Calculated properties

r2SCAN run on ordered AlAs₀.₈P₀.₂ (I4̄) finished: stiffness matrix element C13 = 58.19 GPa, stiffness matrix element C33 = 121.5 GPa, stiffness matrix element C44 = 60.24 GPa, ν (Hill average) = 0.255, theoretical Vickers hardness (Hv, empirical model) = 7.026 GPa, longitudinal sound velocity vl (polycrystalline) = 6.393 km/s
MACE-MPA-0 (machine-learned potential) run on Ba₂MnTeO₆ (P4/mmm) (remark: without LO-TO splitting) finished: highest phonon wavenumber at q = 0 (without LO–TO splitting) = 533 cm⁻¹
HSE06 run on TaNi (Pnma) finished: frequency of the lowest Γ-point optical mode (negative values denote imaginary frequencies) = 74.99 cm⁻¹
r2SCAN run on InGaCdO₄ (R3m) finished: volume per atom = 12.7 Å3/atom
WC run on rutile SnO₂, (100) biaxial strain, ε = -1.5% finished: CBM effective mass = 0.18 m0; vs observed: unstrained SnO2 (P42/mnm): electron mass = 0.3 m_e (density-of-states)
r²SCAN+D3(BJ) run on C₄H₁₂F₄O₂Se₂Sn₂ (P1̄) finished: volume per atom = 11.8 Å3/atom
PET-OMat-S (machine-learned potential) run on HfTi₃C₂N₂ (R3̄m) finished: stiffness matrix element C44 = 172.6 GPa, ν (Hill average) = 0.224, longitudinal sound velocity vl (polycrystalline) = 8.028 km/s, transverse elastic wave velocity in the polycrystal = 4.788 km/s, Debye characteristic temperature from elastic data = 720.5 K
r2SCAN run on Cr2N (P42/mnm) finished: volume per atom = 9.6 Å3/atom; vs observed: Cr2N (P-31m): volume = 9.97 Å³/atom (diffraction)